Computed values

According to r2SCAN, rock-salt VC [Fm-3m] has an average volume per atom of 9 Å³/atom. Experiment gives VC (Fm-3m) a volume of 9.14 Å³/atom (diffraction). At the r2SCAN level, Ca2MgOsO6 [Fm-3m] shows a density of states within about 0.2 eV of the Fermi energy of 0.263 states/eV per atom, a spin polarization around the Fermi energy of 99.87 % and a largest atomic spin magnetic moment of 1.426 μ_B. According to optB86b-vdW, MnCdPI [Cm, No. 8] has a magnetic moment of 0.0 μ_B/atom. According to SCAN, SiGe [P-3m1] has an average volume per atom of 21 Å³/atom. At the PET-MAD-S 1.6+D3(BJ) (machine-learned potential) level, Ga3In3P4Sb2 [Cm, No. 8] shows an average volume per atom of 25 Å³/atom. At the PBE level, GaLuO3 [I4/mcm, No. 140] shows an average volume per atom of 11 Å³/atom. At the PBEsol level, cubic perovskite lanthanum aluminum oxide ((111) in-plane biaxial strain of -1%) (remark: doubtful) shows a mh* (harmonic average over directions) of 0.898 m_e. According to PBE+U, FeLiNaF5 [P-1, No. 2] has a magnetic moment of 0.0 μ_B/atom. According to HSE06, cuprite (dicopper oxide) has a calculated lowest direct band-gap energy E_dir of 1.784 eV. In experiments on it, the band gap is 2.0 eV (0 K). At the PBE+U level, CrV3Na3O8 [C2/m, No. 12] shows a largest atomic spin magnetic moment of 2.910 μ_B. At the EAM (force field) level, Ni5Pt [C2/m, No. 12] shows an average volume per atom of 11 Å³/atom. At the PBE level, a sheet of NbWS4 (+4% biaxial strain in its plane) shows a mean NN distance of 2.458 Å, a thickness d from the bottommost to the topmost atom of 3.050 Å, a shortest Nb–neighbor distance in the first coordination shell of 2.492 Å and a maximum distance from Nb to its first-shell neighbors of 2.532 Å. According to LDA+SOC, CaF2-type nickel disilicide has an average volume per atom of 13 Å³/atom. In the lab, NiSi2 (Fm-3m) shows a volume of 13.17 Å³/atom (diffraction). At the HSE06@PBE level, MoW2O9 [Cmmm, No. 65] ((001) in-plane biaxial strain of +2%) shows a calculated lowest direct band-gap energy E_dir of 2.443 eV. At the EAM (force field) level, FeNi [Imma, No. 74] shows an energy difference ΔE with respect to the R-3m ordered configuration of -78.16 meV atom⁻¹. At the PBEsol level, CrCS [Pmn2_1, No. 31] ((001) in-plane biaxial strain of +0.8%) shows a maximum distance from S to its first-shell neighbors of 1.719 Å and an out-of-plane strain ε⊥ for the (001) orientation of -0.448 %. According to PBE, YFeO3 (yttrium orthoferrite) [Pm-3m, No. 221] has an average volume per atom of 11 Å³/atom. When YFeO3 (Pnma) is measured, the volume is 11.19 Å³/atom (diffraction). According to HSE06@PBE, SiS2-type beryllium bromide (-1.5% [001] uniaxial strain) has a calculated lowest direct band-gap energy E_dir of 6.665 eV. According to PBEsol, MgZnO2 [R3m] (+1.6% biaxial strain in the (0001) plane) has an out-of-plane strain ε⊥ for the (0001) orientation of -1.190 %. At the HSE06 level, Hf3Si3N8 [R3, No. 146] shows a calculated lowest direct band-gap energy E_dir of 3.911 eV. At the LDA level, ordered Sn0.2Si0.8C [R3m, No. 160] shows a formation enthalpy of 0.1 eV/atom. At the PBE+D4 level, ordered In0.5Ga0.5N [P-4m2, No. 115] (+2% [110] uniaxial strain) shows an E_strained − E_unstrained of 1.830 meV atom⁻¹ and a tension-positive uniaxial stress of 2.358 GPa. According to PBEsol, PdPt3Co2Si3 [Amm2, No. 38] has a lattice parameter along the a axis of 3.482 Å, a cell length b of 11.08 Å, a c lattice constant of 6.260 Å, a ρ of 12.29 g/cm^3, a mean NN distance of 2.377 Å and a shortest Pd–neighbor distance in the first coordination shell of 2.359 Å. According to PBEsol, rutile germanium oxide [P4_2/mnm, No. 136] (-0.8% [100] uniaxial strain) has an E_strained − E_unstrained of 0.339 meV atom⁻¹ and a tension-positive uniaxial stress of -1.480 GPa.